Relaxed structures from a DFT study of interstitial Fe in SrTiO3 (Pm-3m)

They can include metastable forms and reference structures, such as a clean host or a free molecule. Learned potentials proposed many of the starting structures, and made any amorphous part.

A periodic cell (FeO36Sr12Ti12, charge +2, atomic moments summing to 1.9 μB), relaxed in r2SCAN with forces of up to 0.17 eV/Å left:
61
Lattice="3.9067 7.8133 3.9067 3.9067 3.9067 -7.8133 -3.9067 7.8133 -3.9067" pbc="T T T"
O 1.859 11.705 -9.816
Ti 1.958 13.689 -9.755
Ti 1.945 9.711 -9.736
Sr -0.032 11.722 -7.87
Sr -0.006 7.794 -7.79
Sr 3.865 7.759 -7.829
O -1.921 9.718 -7.795
O 1.894 9.801 -7.84
O 1.979 13.654 -7.833
Sr 3.881 15.642 -7.829
O 3.905 9.673 -5.978
Ti 1.932 5.848 -5.885
O 3.902 5.886 -5.872
O 1.946 7.816 -5.895
Ti -1.99 9.804 -5.925
Ti 1.946 9.796 -5.902
O 2.062 11.724 -5.852
O 5.691 11.728 -5.892
O 0.007 13.536 -5.888
Ti 1.937 13.661 -5.884
O 1.807 15.612 -5.868
O 3.86 17.502 -5.916
O 1.95 3.895 -5.842
O -1.882 7.818 -5.758
O 0.017 9.833 -5.819
O 3.869 13.807 -5.832
Sr 7.223 11.681 -3.969
Sr 0.005 3.951 -3.931
O 1.983 5.836 -3.903
O -1.932 5.949 -3.9
Fe -1.966 7.829 -3.877
Sr 0.561 7.83 -3.898
Sr 3.958 7.794 -3.943
O -2.013 9.706 -3.928
O 5.716 9.733 -3.909
O 2.063 9.79 -3.908
Sr -0.011 11.679 -3.934
Sr 3.825 11.713 -3.917
O 1.903 13.69 -3.886
O 5.814 13.687 -3.92
O -1.894 3.929 -1.989
O 0.009 9.671 -2.033
Ti 5.827 9.709 -1.96
O -1.89 11.697 -1.986
Ti 1.912 13.636 -2.004
O 3.889 13.636 -1.955
O 1.872 3.878 -1.933
Ti 1.973 5.831 -1.946
O 0.013 5.93 -1.931
O 2.077 7.806 -1.942
Ti 1.981 9.779 -1.934
O 1.865 11.744 -1.927
O -0.032 13.762 -1.894
O 3.881 9.858 -1.841
O 2.014 5.848 -0.012
Sr -0.005 7.804 -0.04
Sr 3.874 7.801 -0.002
O 1.854 9.78 -0.005
Ti 1.896 5.826 1.884
O 3.865 9.689 1.907
Ti 1.893 9.768 1.892

A periodic cell (FeO36Sr12Ti12, charge +2, atomic moments summing to 3.9 μB), relaxed in r2SCAN:
61
Lattice="3.9067 7.8133 3.9067 3.9067 3.9067 -7.8133 -3.9067 7.8133 -3.9067" pbc="T T T"
O 1.865 11.71 -9.785
Ti 1.95 9.694 -9.717
Ti 1.95 13.717 -9.73
Sr -0.025 11.724 -7.877
Sr 3.871 7.751 -7.821
O -1.914 9.751 -7.807
O 1.889 9.779 -7.836
O 1.985 13.677 -7.829
Sr 3.887 15.659 -7.822
O 3.904 9.658 -5.986
Ti 1.928 5.852 -5.88
O 3.905 5.908 -5.854
O 1.927 7.815 -5.893
Ti -1.993 9.818 -5.941
Ti 1.943 9.799 -5.893
O 2.083 11.722 -5.874
O 5.688 11.724 -5.891
O 0.007 13.523 -5.9
Ti 1.935 13.663 -5.879
Ti 5.795 13.679 -5.913
O 1.798 15.616 -5.855
O 3.868 17.489 -5.913
O 1.96 3.9 -5.84
O -1.876 7.816 -5.848
O 0.016 9.845 -5.823
O 3.871 13.819 -5.829
Sr 7.204 11.686 -3.963
Sr -0.002 3.952 -3.93
O 1.97 5.834 -3.903
O -1.936 5.867 -3.907
Fe -1.97 7.805 -3.912
Sr 0.575 7.835 -3.879
Sr 3.957 7.809 -3.931
O -2 9.749 -3.921
O 5.715 9.738 -3.911
O 2.07 9.788 -3.912
Sr -0.019 11.67 -3.932
Sr 3.819 11.711 -3.916
O 1.898 13.666 -3.905
O 5.819 13.69 -3.918
Sr 3.891 15.608 -3.877
O -1.877 3.914 -1.966
O 0.009 9.667 -2.025
Ti 5.829 9.715 -1.958
O -1.873 11.705 -1.97
Ti 1.91 13.616 -2.023
O 3.884 13.621 -1.967
O 1.855 3.887 -1.945
Ti 1.976 5.833 -1.943
O 0.009 5.932 -1.925
O 2.089 7.804 -1.935
Ti 1.976 9.779 -1.925
O 1.851 11.73 -1.947
O -0.034 13.775 -1.896
O 3.882 9.867 -1.838
O 2.02 5.837 -0.013
Sr -0.01 7.806 -0.044
Sr 3.88 7.803 0.004
O 1.856 9.785 -0.001
Ti 1.891 5.833 1.883
O 3.872 9.674 1.906

A periodic cell (FeO36Sr12Ti12, charge +4, atomic moments summing to 3.8 μB), relaxed in r2SCAN with forces of up to 0.13 eV/Å left:
61
Lattice="3.9067 7.8133 3.9067 3.9067 3.9067 -7.8133 -3.9067 7.8133 -3.9067" pbc="T T T"
Ti 1.955 9.676 -9.68
Ti 1.959 13.75 -9.694
Sr -0.033 11.735 -7.86
Sr 3.868 7.767 -7.804
O 1.912 9.822 -7.842
O 1.943 13.627 -7.842
Sr 3.883 15.653 -7.809
O 3.893 9.712 -5.952
Ti -1.987 9.847 -5.968
O 3.907 5.85 -5.902
Ti 1.935 5.852 -5.87
O 1.964 7.818 -5.896
Ti 1.943 9.803 -5.866
O 5.731 11.717 -5.905
O 0.004 13.583 -5.868
Ti 1.937 13.665 -5.871
Ti 5.809 13.672 -5.9
O 3.872 13.753 -5.873
O 1.864 15.61 -5.894
O 3.875 17.544 -5.898
O 0.001 9.792 -5.843
O 2.013 11.727 -5.846
O -1.938 7.81 -5.717
Sr 7.202 11.685 -3.955
Sr 0.006 3.94 -3.936
O 1.993 5.831 -3.907
O -1.982 6.006 -3.912
Fe -1.969 7.808 -3.918
Sr 0.577 7.837 -3.878
Sr 3.95 7.827 -3.912
O -1.953 9.609 -3.922
O 5.748 9.722 -3.928
O 2.034 9.8 -3.906
Sr -0.008 11.682 -3.932
Sr 3.831 11.693 -3.922
O 1.933 13.71 -3.899
O 5.79 13.693 -3.927
Sr 3.907 15.599 -3.882
O 1.965 17.516 -3.899
O -1.998 7.806 -2.118
O -0.005 5.898 -1.966
O -0.002 9.71 -1.994
Ti 5.837 9.714 -1.969
O -1.939 11.693 -2.025
Ti 1.913 13.586 -2.047
O 1.905 3.879 -1.913
Ti 1.972 5.851 -1.934
O 2.051 7.805 -1.929
Ti 1.976 9.768 -1.907
O 3.889 9.811 -1.882
O 1.909 11.737 -1.902
O 5.82 11.707 -1.937
O -0.028 13.719 -1.932
O 3.877 13.674 -1.931
O 1.974 5.847 -0.019
Sr 0.011 7.809 -0.017
Sr 3.863 7.806 -0.005
O 1.902 9.769 -0.001
Ti 1.897 5.848 1.886
O 3.882 9.717 1.946
O 1.971 11.737 1.893

A periodic cell (FeO36Sr12Ti12), relaxed in r2SCAN with forces of up to 0.33 eV/Å left:
61
Lattice="3.9067 7.8133 3.9067 3.9067 3.9067 -7.8133 -3.9067 7.8133 -3.9067" pbc="T T T"
O 1.942 7.83 -9.77
Sr 0.012 7.809 -7.812
Sr 3.885 7.795 -7.829
O -1.941 9.759 -7.807
O 1.942 9.78 -7.831
Sr -0.014 11.723 -7.821
O 1.929 13.676 -7.823
Sr 3.872 15.637 -7.825
O 3.899 5.805 -5.923
Ti 1.953 5.86 -5.863
O 2.026 7.817 -5.886
O 5.843 7.802 -5.867
Ti 1.971 9.794 -5.909
O 3.908 9.763 -5.935
O 1.984 11.723 -5.872
O 5.794 11.725 -5.905
Ti 1.954 13.674 -5.864
O 3.889 13.715 -5.897
O 1.926 15.624 -5.856
O 3.881 17.599 -5.883
O 0.01 5.916 -5.806
Ti -1.947 9.747 -5.838
O 0.029 9.75 -5.848
O 0.021 13.635 -5.83
Sr 0.023 3.924 -3.896
O 2.042 5.853 -3.906
Fe -1.953 7.83 -3.921
Sr 0.492 7.828 -3.891
Sr 3.971 7.811 -3.903
O 5.769 9.741 -3.913
O -1.93 9.791 -3.912
O 2.044 9.794 -3.908
Sr 0.034 11.709 -3.9
Sr 3.843 11.721 -3.914
Sr 7.321 11.702 -3.924
O 1.979 13.664 -3.904
O 5.776 13.685 -3.916
O 1.969 3.897 -1.968
Ti -1.961 5.874 -1.977
O 0.03 5.858 -1.976
O -1.918 7.812 -1.951
Ti -1.959 9.746 -1.972
O 0.03 9.767 -1.969
O 1.922 15.63 -1.981
Ti 1.974 5.822 -1.927
O 2.022 7.812 -1.914
Ti 5.84 9.74 -1.906
Ti 1.977 9.803 -1.93
O 3.907 9.771 -1.889
O 1.973 11.734 -1.944
O 5.788 11.719 -1.937
O -0.027 13.675 -1.943
Ti 1.958 13.694 -1.945
O 1.969 5.831 -0.008
Sr 0.022 7.823 -0.018
Sr 3.884 7.803 0.012
O 1.942 9.794 0.001
O 1.936 13.679 -0.002
Ti 1.928 5.821 1.926
Ti 1.933 9.799 1.921
O 3.879 9.772 1.97

A periodic cell (FeO36Sr12Ti12, charge +1, atomic moments summing to 1 μB), relaxed in r2SCAN with forces of up to 0.35 eV/Å left:
61
Lattice="3.9067 7.8133 3.9067 3.9067 3.9067 -7.8133 -3.9067 7.8133 -3.9067" pbc="T T T"
Ti 1.934 9.726 -9.784
O 1.88 11.7 -9.707
Sr -0.037 11.714 -7.858
Sr 3.857 7.765 -7.841
O 1.883 9.759 -7.829
O 1.978 13.691 -7.814
Sr 3.872 15.626 -7.846
O 3.9 9.67 -5.989
Ti 1.941 5.841 -5.89
O 3.9 5.884 -5.879
O 1.947 7.806 -5.897
Ti -1.983 9.782 -5.899
Ti 1.947 9.794 -5.926
O 5.687 11.727 -5.899
O 0.005 13.524 -5.882
Ti 1.934 13.667 -5.917
O 1.79 15.621 -5.872
O 3.86 17.486 -5.923
O 1.965 3.89 -5.833
O 0.021 9.838 -5.816
O 2.07 11.725 -5.848
O 3.869 13.817 -5.829
O -1.88 7.828 -5.687
Sr 3.955 7.784 -3.961
Sr 7.275 11.663 -3.993
Sr 0 3.942 -3.93
O 1.989 5.838 -3.912
O -1.938 5.926 -3.888
Sr 0.503 7.815 -3.928
O 5.705 9.743 -3.907
O -1.999 9.826 -3.931
O 2.067 9.788 -3.907
Sr -0.006 11.688 -3.929
Sr 3.832 11.718 -3.921
O 1.908 13.73 -3.873
O 5.818 13.675 -3.922
Sr 3.903 15.606 -3.899
O 2.002 17.501 -3.887
Fe -1.972 7.885 -3.781
O -1.883 3.912 -1.978
O 1.862 3.884 -1.985
O 2.083 7.804 -1.953
Ti -1.959 9.744 -1.997
O 0.012 9.68 -2.037
Ti 5.823 9.713 -1.953
Ti 1.972 9.773 -1.951
O -1.885 11.72 -1.952
Ti 1.92 13.65 -1.994
O 3.897 13.628 -1.956
Ti 1.965 5.825 -1.948
O 0.016 5.924 -1.933
O 1.861 11.749 -1.924
O -0.035 13.767 -1.902
O 3.88 9.872 -1.828
O 2.011 5.838 -0.021
Sr -0.008 7.8 -0.044
Sr 3.874 7.797 -0.013
O 1.846 9.765 -0.01
Ti 1.895 5.798 1.888
O 3.867 9.677 1.898
Ti 1.896 9.77 1.889

A periodic cell (FeO36Sr12Ti12, charge +3, atomic moments summing to 2.9 μB), relaxed in r2SCAN:
61
Lattice="3.9067 7.8133 3.9067 3.9067 3.9067 -7.8133 -3.9067 7.8133 -3.9067" pbc="T T T"
Ti 1.95 9.68 -9.69
Ti 1.952 13.741 -9.703
Sr -0.037 11.731 -7.872
Sr 3.861 7.761 -7.81
O 1.894 9.823 -7.841
O 1.974 13.631 -7.84
Sr 3.879 15.647 -7.812
O 3.903 9.675 -5.978
Ti -1.995 9.838 -5.961
Ti 1.929 5.85 -5.881
O 3.91 5.889 -5.868
O 1.942 7.82 -5.896
Ti 1.941 9.805 -5.871
O 5.701 11.723 -5.892
O 0.007 13.535 -5.888
Ti 1.933 13.663 -5.872
Ti 5.799 13.67 -5.913
O 1.815 15.609 -5.888
O 3.874 17.503 -5.91
O 1.945 3.894 -5.839
O 0.009 9.83 -5.828
O 2.065 11.728 -5.844
O 3.872 13.805 -5.843
O -1.889 7.813 -5.72
Sr 7.212 11.687 -3.959
Sr 0.006 3.945 -3.94
O 1.975 5.824 -3.902
O -1.94 5.998 -3.906
Fe -1.967 7.81 -3.911
Sr 0.568 7.831 -3.885
Sr 3.942 7.815 -3.928
O -1.991 9.621 -3.922
O 5.728 9.723 -3.921
O 2.055 9.8 -3.905
Sr -0.011 11.683 -3.937
Sr 3.837 11.703 -3.917
O 1.91 13.707 -3.894
O 5.814 13.701 -3.924
Sr 3.902 15.601 -3.878
O 1.987 17.519 -3.896
O -2.037 7.805 -2.103
O -1.894 3.926 -2.011
O 0.003 9.681 -2.018
Ti 5.829 9.709 -1.976
O -1.894 11.693 -2.019
Ti 1.909 13.597 -2.037
O 3.881 13.639 -1.957
O 1.871 3.876 -1.907
Ti 1.972 5.847 -1.941
O 0.003 5.922 -1.932
O 2.078 7.803 -1.939
Ti 1.973 9.769 -1.918
O 1.871 11.74 -1.901
O -0.028 13.755 -1.904
O 3.882 9.851 -1.85
O 2.009 5.855 -0.015
Sr 0.004 7.805 -0.025
Sr 3.867 7.807 -0.011
O 1.868 9.764 -0.001
Ti 1.893 5.845 1.879
O 3.878 9.689 1.914

A periodic cell (FeO36Sr12Ti12, charge +4, net moment 2 μB), relaxed in HSE06 with forces of up to 0.15 eV/Å left:
61
Lattice="3.9067 7.8133 3.9067 3.9067 3.9067 -7.8133 -3.9067 7.8133 -3.9067" pbc="T T T"
O 1.796 11.749 -9.91
Ti 1.988 9.682 -9.679
Sr 3.864 7.778 -7.839
O 1.939 9.804 -7.848
Sr -0.034 11.71 -7.834
O 1.913 13.631 -7.847
Sr 3.908 15.681 -7.803
Ti 5.75 9.744 -5.958
Ti -2.039 9.832 -5.958
Ti 1.801 5.819 -5.879
O 3.865 5.887 -5.941
O 2.097 7.744 -5.869
O 0.062 9.721 -5.86
O 3.912 9.748 -5.941
Ti 1.927 9.836 -5.86
O 1.986 11.718 -5.85
O 5.765 11.72 -5.938
Ti 1.932 13.685 -5.874
O 3.868 13.736 -5.925
Ti 5.765 13.675 -5.901
O 1.869 15.606 -5.882
O 3.852 17.516 -5.86
O 1.96 3.908 -5.849
O -0.025 5.884 -5.815
O 0.004 13.602 -5.846
O -1.959 7.812 -5.705
Sr 7.183 11.684 -3.999
O 5.738 13.66 -3.95
Sr -0.005 3.935 -3.912
O 1.986 5.809 -3.89
O -2.004 6.019 -3.903
Fe -1.979 7.819 -3.904
Sr 0.588 7.84 -3.9
Sr 3.965 7.846 -3.898
O -1.932 9.619 -3.91
O 5.77 9.726 -3.916
O 2.034 9.796 -3.908
Sr -0.011 11.684 -3.946
Sr 3.814 11.69 -3.935
O 1.964 13.707 -3.897
Sr 3.887 15.619 -3.882
O 1.951 17.521 -3.88
Ti 1.996 5.848 -1.954
O -0.019 5.898 -1.968
O 0.001 9.723 -1.958
Ti 5.895 9.705 -1.974
Ti 1.846 13.592 -2.044
O -0.026 13.686 -1.968
O 1.95 3.863 -1.912
O 2.042 7.806 -1.93
Ti -1.808 9.844 -1.878
Ti 2.059 9.775 -1.893
O 3.894 9.822 -1.886
O 1.927 11.75 -1.914
O 1.955 5.823 -0.021
Sr 0.026 7.801 -0.016
Sr 3.864 7.802 0.004
O 1.926 9.787 -0.009
O 1.927 3.86 1.901
O 1.956 11.748 1.902
O 3.887 9.76 1.956

A periodic cell (FeO36Sr12Ti12, charge +3, net moment 3 μB), relaxed in HSE06 with forces of up to 0.13 eV/Å left:
61
Lattice="3.9067 7.8133 3.9067 3.9067 3.9067 -7.8133 -3.9067 7.8133 -3.9067" pbc="T T T"
Ti 1.952 9.673 -9.683
Ti 1.946 13.748 -9.697
Sr -0.04 11.731 -7.871
Sr -0.003 7.79 -7.782
Sr 3.858 7.759 -7.806
O 1.909 9.823 -7.847
O 1.961 13.631 -7.843
Sr 3.875 15.654 -7.811
O 3.905 9.688 -5.966
Ti -2.003 9.845 -5.968
Ti 1.926 5.85 -5.88
O 3.907 5.883 -5.869
O 1.944 7.821 -5.898
Ti 1.934 9.81 -5.869
O 5.723 11.722 -5.897
O 0.009 13.554 -5.878
Ti 1.931 13.662 -5.872
Ti 5.794 13.67 -5.915
O 3.873 13.785 -5.855
O 1.831 15.609 -5.886
O 3.867 17.511 -5.894
O 0.018 9.824 -5.844
O 2.05 11.729 -5.85
O -1.905 7.812 -5.717
Sr 7.21 11.686 -3.956
Sr 0.01 3.948 -3.941
O 1.975 5.825 -3.899
O -1.952 6.004 -3.907
Fe -1.968 7.809 -3.913
Sr 0.579 7.831 -3.887
Sr 3.937 7.819 -3.926
O -1.977 9.615 -3.922
O 5.742 9.722 -3.919
O 2.042 9.802 -3.907
Sr -0.007 11.677 -3.936
Sr 3.838 11.7 -3.916
O 1.922 13.707 -3.892
O 5.815 13.696 -3.925
O 1.972 17.517 -3.89
O -2.02 7.805 -2.109
O -1.912 3.93 -2.01
O 0.009 9.7 -2.002
Ti 5.833 9.704 -1.977
O -1.91 11.689 -2.019
Ti 1.908 13.589 -2.044
O 3.887 13.644 -1.957
O 1.888 3.872 -1.909
Ti 1.972 5.847 -1.939
O 0.009 5.904 -1.937
O 2.059 7.803 -1.934
Ti 1.978 9.769 -1.908
O 3.882 9.836 -1.863
O 1.888 11.744 -1.902
O 5.849 11.708 -1.934
O -0.031 13.733 -1.921
O 1.998 5.849 -0.016
Sr 0.004 7.806 -0.026
Sr 3.866 7.807 -0.006
O 1.882 9.769 0
Ti 1.884 5.844 1.869
O 3.874 9.71 1.92

A periodic cell (FeO36Sr12Ti12, charge +2, net moment 2 μB), relaxed in HSE06 with forces of up to 0.16 eV/Å left:
61
Lattice="3.9067 7.8133 3.9067 3.9067 3.9067 -7.8133 -3.9067 7.8133 -3.9067" pbc="T T T"
O 1.88 11.716 -9.829
Ti 1.948 9.703 -9.732
Ti 1.95 13.704 -9.742
Sr -0.029 11.725 -7.874
Sr 3.864 7.749 -7.825
O -1.925 9.723 -7.792
O 1.901 9.793 -7.843
O 1.968 13.671 -7.835
Sr 3.877 15.653 -7.827
O 3.905 9.68 -5.978
Ti 1.933 5.845 -5.886
O 3.902 5.891 -5.866
O 1.944 7.816 -5.891
Ti -1.99 9.806 -5.93
Ti 1.943 9.804 -5.904
O 2.057 11.727 -5.86
O 5.707 11.725 -5.895
O 0.007 13.547 -5.88
Ti 1.936 13.664 -5.886
O 1.819 15.618 -5.868
O 3.862 17.502 -5.903
O 1.949 3.898 -5.844
O -1.899 7.818 -5.773
O 0.024 9.83 -5.831
O 3.871 13.796 -5.844
Sr 7.21 11.675 -3.972
Sr 0.003 3.951 -3.93
O 1.98 5.837 -3.9
O -1.944 5.937 -3.896
Fe -1.968 7.816 -3.898
Sr 0.571 7.83 -3.893
Sr 3.958 7.806 -3.935
O -1.993 9.699 -3.915
O 5.725 9.736 -3.909
O 2.056 9.791 -3.908
Sr -0.004 11.674 -3.929
Sr 3.822 11.713 -3.917
O 1.913 13.692 -3.888
O 5.815 13.683 -3.919
Sr 3.897 15.605 -3.88
O -1.906 3.927 -1.981
O 0 9.688 -2.017
Ti 5.83 9.709 -1.957
O -1.905 11.698 -1.98
Ti 1.914 13.632 -2.01
O 3.896 13.635 -1.957
O 1.879 3.876 -1.938
Ti 1.973 5.83 -1.94
O 0.012 5.912 -1.929
O 2.071 7.804 -1.938
Ti 1.98 9.78 -1.927
O 1.875 11.743 -1.925
O -0.036 13.748 -1.909
O 3.877 9.849 -1.845
O 2.005 5.839 -0.012
Sr -0.002 7.807 -0.046
Sr 3.874 7.8 0.001
O 1.863 9.778 -0.001
Ti 1.888 5.819 1.876
O 3.869 9.699 1.908
Ti 1.892 9.77 1.891

A periodic cell (FeO36Sr12Ti12, charge +1, net moment 1 μB), relaxed in HSE06 with forces of up to 0.13 eV/Å left:
61
Lattice="3.9067 7.8133 3.9067 3.9067 3.9067 -7.8133 -3.9067 7.8133 -3.9067" pbc="T T T"
O 1.893 11.707 -9.73
Sr -0.043 11.714 -7.858
Sr 3.849 7.766 -7.844
O 1.898 9.77 -7.825
O 1.962 13.687 -7.808
Sr 3.869 15.634 -7.847
O 3.903 9.687 -5.97
Ti 1.936 5.841 -5.891
O 3.904 5.878 -5.882
O 1.95 7.806 -5.897
Ti -1.991 9.781 -5.899
Ti 1.94 9.796 -5.935
O 2.05 11.723 -5.855
O 5.712 11.732 -5.908
O 0.006 13.553 -5.867
Ti 1.933 13.665 -5.926
O 1.821 15.623 -5.863
O 3.864 17.504 -5.905
O 1.959 3.894 -5.833
O 0.022 9.825 -5.823
O 3.872 13.792 -5.841
O -1.899 7.826 -5.732
Sr 3.953 7.791 -3.952
Sr 7.259 11.664 -3.987
Sr 0.004 3.94 -3.926
O 1.993 5.845 -3.909
O -1.947 5.889 -3.889
Sr 0.52 7.821 -3.916
O 5.721 9.74 -3.901
O -1.986 9.837 -3.925
O 2.055 9.788 -3.901
Sr 0.006 11.684 -3.928
Sr 3.827 11.716 -3.924
O 1.922 13.711 -3.871
O 5.814 13.672 -3.916
Sr 3.901 15.607 -3.901
O 1.987 17.519 -3.885
Fe -1.97 7.876 -3.813
O -1.901 3.915 -1.963
O 1.883 3.89 -1.988
Ti -1.974 5.816 -1.982
Ti -1.966 9.74 -2.009
O 0.007 9.697 -2.014
Ti 1.975 9.774 -1.952
Ti 1.92 13.648 -1.999
Ti 1.963 5.819 -1.947
O 0.014 5.912 -1.938
O 2.059 7.807 -1.936
Ti 5.823 9.712 -1.95
O -1.904 11.723 -1.944
O 1.878 11.742 -1.939
O 3.9 13.636 -1.943
O -0.034 13.748 -1.911
O 3.882 9.851 -1.842
O 1.996 5.824 -0.018
Sr -0.002 7.803 -0.049
Sr 3.874 7.791 -0.004
O 1.87 9.784 -0.004
Ti 1.89 5.791 1.885
O 3.873 9.699 1.915
Ti 1.891 9.769 1.887

A periodic cell (FeO36Sr12Ti12), relaxed in HSE06 with forces of up to 0.14 eV/Å left:
61
Lattice="3.9067 7.8133 3.9067 3.9067 3.9067 -7.8133 -3.9067 7.8133 -3.9067" pbc="T T T"
O 1.944 7.825 -9.76
Sr 0.016 7.809 -7.816
Sr 3.883 7.798 -7.827
O -1.939 9.764 -7.812
O 1.941 9.774 -7.827
Sr -0.017 11.723 -7.815
O 1.933 13.682 -7.82
Sr 3.877 15.635 -7.826
O 3.902 5.813 -5.917
Ti 1.953 5.861 -5.862
O 2.018 7.814 -5.885
O 5.848 7.809 -5.856
Ti 5.832 9.723 -5.885
Ti 1.972 9.796 -5.916
O 3.907 9.763 -5.932
O 1.979 11.72 -5.872
O 5.802 11.726 -5.906
Ti 1.953 13.673 -5.865
O 3.89 13.709 -5.895
O 1.932 15.627 -5.856
O 3.884 17.6 -5.882
O 0.008 5.909 -5.812
Ti -1.946 9.738 -5.824
O 0.026 9.75 -5.848
O 0.021 13.641 -5.832
Sr 0.023 3.921 -3.898
O 2.034 5.855 -3.908
Fe -1.953 7.829 -3.92
Sr 0.5 7.829 -3.892
Sr 3.971 7.81 -3.906
O 5.776 9.742 -3.915
O -1.936 9.808 -3.911
O 2.037 9.794 -3.908
Sr 0.031 11.713 -3.9
Sr 3.843 11.722 -3.912
Sr 7.314 11.701 -3.925
O 1.977 13.659 -3.908
O 5.784 13.682 -3.915
O 1.966 3.902 -1.976
Ti -1.963 5.882 -1.99
O 0.025 5.856 -1.974
Ti -1.961 9.736 -1.98
O 0.026 9.769 -1.969
O 1.967 11.728 -1.958
O 1.926 15.63 -1.996
Ti 1.974 5.819 -1.921
O -1.922 7.811 -1.933
O 2.014 7.812 -1.914
Ti 5.838 9.739 -1.899
Ti 1.98 9.807 -1.932
O 3.908 9.772 -1.891
O 5.797 11.723 -1.937
O -0.023 13.674 -1.945
Ti 1.959 13.702 -1.936
O 1.967 5.828 -0.008
Sr 0.025 7.823 -0.017
Sr 3.88 7.801 0.009
O 1.942 9.798 0.001
O 1.941 13.656 -0.003
Ti 1.933 9.801 1.916
O 3.884 9.774 1.967

A periodic cell (FeO36Sr12Ti12, net moment 2 μB), relaxed in HSE06:
61
Lattice="3.9067 7.8133 3.9067 3.9067 3.9067 -7.8133 -3.9067 7.8133 -3.9067" pbc="T T T"
O 1.941 7.821 -9.751
Ti 1.952 9.756 -9.763
Ti 1.957 13.677 -9.755
O 1.969 11.723 -9.721
Sr 0.007 7.803 -7.801
Sr 3.89 7.785 -7.822
O -1.937 9.781 -7.81
O 1.938 9.759 -7.829
Sr -0.009 11.73 -7.83
O 1.934 13.7 -7.825
Sr 3.886 15.651 -7.814
O 3.91 5.805 -5.934
Ti 1.953 5.861 -5.864
O 2.016 7.809 -5.883
Ti 5.822 9.725 -5.894
Ti -1.955 9.774 -5.866
Ti 1.975 9.796 -5.919
O 3.903 9.762 -5.941
O 1.977 11.718 -5.888
O 5.79 11.722 -5.914
Ti 1.954 13.673 -5.864
O 3.887 13.708 -5.893
O 3.887 17.606 -5.89
O 0.001 5.916 -5.798
O 5.841 7.81 -5.847
O 0.022 9.741 -5.841
O 0.023 13.643 -5.836
O 1.932 15.629 -5.836
Sr 0.015 3.936 -3.904
O 2.04 5.862 -3.909
Fe -1.955 7.832 -3.924
Sr 0.608 7.831 -3.878
Sr 3.993 7.819 -3.895
O 5.768 9.747 -3.919
O -1.921 9.848 -3.912
O 2.045 9.787 -3.902
Sr 0.023 11.695 -3.91
Sr 3.819 11.713 -3.922
Sr 7.203 11.695 -3.935
O 1.975 13.641 -3.903
O 5.779 13.677 -3.914
O 1.968 3.905 -1.985
O 0.023 5.871 -1.979
O 0.024 9.756 -1.973
O 1.973 11.727 -1.966
Ti 1.949 13.669 -1.973
O 1.943 15.625 -2.025
Ti 1.988 5.816 -1.921
O 2.024 7.815 -1.904
Ti 5.836 9.738 -1.896
Ti 1.99 9.806 -1.922
O 3.911 9.774 -1.886
O 5.798 11.727 -1.936
O -0.02 13.687 -1.94
O 1.974 5.815 -0.01
Sr 0.026 7.822 -0.02
Sr 3.879 7.802 0.012
O 1.941 9.811 0.003
O 1.933 13.619 -0.003
Ti 1.919 9.804 1.916
O 3.89 9.758 1.973

A periodic cell (FeO36Sr12Ti12, charge +2, net moment 4 μB), relaxed in HSE06:
61
Lattice="3.9067 7.8133 3.9067 3.9067 3.9067 -7.8133 -3.9067 7.8133 -3.9067" pbc="T T T"
O 1.875 11.713 -9.784
Ti 1.949 9.688 -9.709
Ti 1.946 13.727 -9.717
Sr -0.022 11.727 -7.883
Sr 3.872 7.741 -7.819
O -1.927 9.754 -7.8
O 1.901 9.772 -7.84
O 1.975 13.683 -7.829
Sr 3.889 15.673 -7.821
O 3.909 9.669 -5.977
Ti 1.928 5.85 -5.881
O 3.905 5.907 -5.855
O -1.893 7.814 -5.852
O 1.93 7.812 -5.887
Ti -1.996 9.826 -5.946
Ti 1.941 9.803 -5.896
O 2.066 11.721 -5.881
O 5.702 11.724 -5.894
O 0.007 13.54 -5.89
Ti 1.933 13.663 -5.877
Ti 5.793 13.683 -5.916
O 1.813 15.619 -5.853
O 3.861 17.493 -5.897
O 1.957 3.902 -5.849
O 0.025 9.842 -5.837
O 3.874 13.799 -5.844
Sr 7.197 11.679 -3.968
Sr -0.004 3.965 -3.931
O 1.97 5.845 -3.903
O -1.944 5.867 -3.904
Fe -1.969 7.808 -3.912
Sr 0.585 7.84 -3.875
Sr 3.954 7.814 -3.925
O 5.727 9.738 -3.908
O -1.989 9.75 -3.917
O 2.057 9.784 -3.914
Sr -0.019 11.659 -3.93
Sr 3.821 11.704 -3.92
O 1.907 13.656 -3.902
O 5.819 13.678 -3.918
Sr 3.886 15.604 -3.867
O -1.894 3.918 -1.964
O 1.87 3.886 -1.952
O 0.009 9.684 -2.009
Ti 5.828 9.713 -1.953
O -1.891 11.703 -1.969
O 1.868 11.732 -1.952
Ti 1.913 13.609 -2.029
O 3.893 13.621 -1.969
Ti 1.976 5.832 -1.939
O 0.011 5.918 -1.925
O 2.076 7.804 -1.937
Ti 1.977 9.781 -1.918
O -0.032 13.752 -1.913
O 3.878 9.855 -1.85
Sr -0.012 7.809 -0.053
O 2.008 5.833 -0.013
Sr 3.881 7.802 0.016
O 1.87 9.788 0.001
Ti 1.887 5.829 1.875
O 3.872 9.694 1.908
